Computed values

ReWS4 [Cm] by r2SCAN+D3(BJ) → electronic density of states near the Fermi level (within about 0.2 eV) 0.450 states/eV per atom
CuMnO2 [P-1] by r2SCANh → largest local spin magnetic moment μ_spin 3.758 Bohr magnetons [lab value: ordered moment = 3.05 μB (triclinic, magnetically ordered, powder, for Mn, earlier neutron diffraction)]
In2Sc3Sr3C2 [P-4m2] by r²SCAN → calculated density 4.384 g/cc, mean NN distance 2.615 angstrom, a-axis lattice constant 4.912 angstrom, c lattice constant 10.23 angstrom, mean Sc-site bond distance (CN = 2) 2.364 angstrom
niobium diphosphide (NbP2) [C2/m] by SevenNet-0 (machine-learned potential) (remark: doubtful: it relaxed to a cell whose proportions differ from the given one's by over 8%) → E_f -0.71 eV atom⁻¹
Mn2Ti Laves phase by LDA → electronic density of states near the Fermi level (within about 0.4 eV) 1.260 states/eV per atom
Ni5CoFeMn [Pmm2], ε_biax = +1% in the (001) plane by MACE-MPA-0 (machine-learned potential) → strain-induced change in total energy 1.662 meV per atom, average in-plane normal stress (+ tensile, − compressive) 2.296 GPa
delta3-molybdenum mononitride, ε_biax = +1.5% in the (0001) plane by PBEsol → electronic density of states near the Fermi level (within about 0.4 eV) 0.389 states/eV per atom, strain-induced change in total energy 7.970 meV per atom, average in-plane normal stress (+ tensile, − compressive) 9.141 GPa
zinc-blende gallium phosphide by LDA (remark: without LO-TO splitting) → highest Γ-point phonon frequency 373 1/cm [lab value: highest zone-centre phonon = 367 cm⁻¹ (zinc blende, Raman spectroscopy)]
D023 ZrAl3 [I4/mmm], +3% biaxial strain in the (001) plane by PBE → cell volume per atom 18.3 A^3/atom [lab value: unstrained ZrAl3 (I4/mmm): volume = 17.26 Å³/atom (diffraction)]
LaLuAl2O6 [I-42m], +1.5% biaxial strain in the (001) plane, other dimensions held by PET-OMat-S (machine-learned potential) → strain-induced change in total energy 5.787 meV per atom, average in-plane normal stress (+ tensile, − compressive) 5.595 GPa
WHfO5 [Cm] by PBEsol (remark: doubtful) → harmonic average of the effective mass of holes over crystal directions 1.326 mₑ
AlSc2Y3N6 [P3m1], ε_biax = -3% in the (0001) plane by PBE (remark: doubtful) → strain-induced change in total energy 30.63 meV per atom
SrTiO3 [P4mm], +1.6% biaxial strain in the (001) plane by r²SCAN → strain-induced change in total energy 6.921 meV per atom, average in-plane normal stress (+ tensile, − compressive) 5.618 GPa
GaAlAsSb [P3m1], +1% biaxial strain in the (0001) plane by MACE-MPA-0+D3(BJ) (machine-learned potential) → cell volume per atom 25.9 A^3/atom
Al3AgLi2O6 [C2/m], ε_biax = -2.4% in the (001) plane by PBE (remark: doubtful) → harmonic average of the effective mass of holes over crystal directions 4.059 mₑ
L10 MnPd [P4/mmm] by PBEsol (remark: not the ground state) → calculated density 9.242 g/cc, mean NN distance 2.672 angstrom, a-axis lattice constant 2.936 angstrom, c lattice constant 3.363 angstrom, mean Mn-site bond distance (CN = 12) 2.760 angstrom [lab value: a = 2.877, c = 3.585 Å (diffraction)]
Cd2SeTe [P3m1], ε_biax = +1.6% in the (0001) plane by PBE+D3 → lowest zone-centre optic mode frequency (negative when imaginary) 25.72 1/cm
zirconium monogermanide (ZrGe) [Fm-3m] by optB86b-vdW → computed bandgap 0.00 eV [lab value: ZrGe (Pnma): band gap = 0 eV (metallic, no gap)]
platinum disulfide (PtS2) [Pa-3] by PBE+D3(BJ) → computed bandgap 0.00 eV [lab value: PtS2 (P-3m1): band gap = 0.95 eV (layer-type structure)]
α-ferrous sulfate [Cmcm], under uniaxial strain of -2.4% in the [100] direction by HSE03 → largest local spin magnetic moment μ_spin 3.722 Bohr magnetons [lab value: unstrained FeSO4 (CrVO4 type, Cmcm): ordered moment = 4.1 μB (for Fe)]
Co2Br3I [P-6m2] by PBE → electronic density of states near the Fermi level (within about 0.2 eV) 1.648 states/eV per atom, spin polarization near the Fermi level -71.64 %, largest local spin magnetic moment μ_spin 1.141 Bohr magnetons
TiZr2Pb3O9 [Amm2] by r²SCAN → cell volume per atom 14.0 A^3/atom
alpha-gallium phosphate [P3121], ε_biax = -2% in the (0001) plane by PBE (remark: doubtful) → harmonic average of the effective mass of holes over crystal directions 3.597 mₑ
Co3S4 [Fd-3m], +2.25% biaxial strain in the (001) plane by MACE-MPA-0 (machine-learned potential) → cell volume per atom 14.7 A^3/atom [lab value: unstrained Co3S4 (Fd-3m): volume = 14.84 Å³/atom (diffraction)]